Ba2SrTi3O9 [P4mm, No. 99], neutral V_Ti defect (site 3 of 3), pure-element reservoirs, 30-atom supercell; r²SCAN+rVV10 (remark: doubtful: it includes the strain energy of another functional's geometry); defect formation enthalpy ΔHf: 15.60 eV
TiSiGe(100) surface [Fdd2, No. 43], slab thickness = 3.7 Å; PBEsol; computed Eg: 0.00 eV
SnMgSTe [R3m, No. 160]; r²SCAN+rVV10; cell parameter a: 4.099 Å; c: 21.00 Å
RhCo [P-6m2, No. 187]; PET-OMat-S (machine-learned potential); elastic tensor component C44: 90.46 GPa
SiSn [P3m1], neutral Sn vacancy (site 1 of 3), 24-atom cell; PBEsol; avg. 1NN radial relaxation around the defect (+ outward, − inward): -0.784 Å; maximum change in position of a host atom: 2.559 Å
W3MoO12 [P4, No. 75], vanadium at the W position (site 3 of 3), substitution level 1/6; PBE (remark: doubtful: the moment doesn't fit the electron count, so bands are partly filled on this k-mesh); computed HOMO-LUMO energy gap ΔEHL: 0.000 eV
CuPt-ordered Ga2PAs(11-20) surface [R3m, No. 160], slab thickness = 7.8 Å; GLLB-SC; computed Eg: 2.01 eV [experiment: bulk Ga2PAs (alloy, F-43m): band gap = 2.0 eV (300 K)]
Ta2NbN3(010) surface [Amm2, No. 38], slab thickness = 5.9 Å; PBE (remark: doubtful: it includes the strain energy of another functional's geometry); surface energy γ: 3.01 J/m²
HgZnS2 [P3m1, No. 156], In_Zn defect, substitution level 1/9; PBE; substitutional energy: 0.89 eV
Sb4S3Se3 [Pm, No. 6], neutral S_i defect, pure-element reservoirs, 40-atom supercell; PET-MAD-S 1.6+D3(BJ) (machine-learned potential); defect formation enthalpy ΔHf: 0.67 eV
TiSi5C6 [P3m1, No. 156]; r2SCAN; computed largest Eg near the Fermi energy: 1.115 eV; computed HOMO-LUMO energy gap ΔEHL: 1.115 eV
TaVRu2(110) surface [P4/mmm, No. 123], slab thickness = 6.2 Å; PBEsol; surface energy γ: 2.91 J/m²
HfZrSeSTe2, sheet; PBEsol; E_vac − EF: 5.03 eV
C15 HfZn2, W_Hf defect, substitution level 1/8; PBEsol; mean density of states in a window of roughly ±0.4 eV centred on EF: 0.845 states/eV per atom
Al2TaNbO8 [Cm, No. 8]; LDA; E_form: -3.29 eV/atom
In4SbP3 [P-43m, No. 215]; PBEsol; cell parameter a: 6.041 Å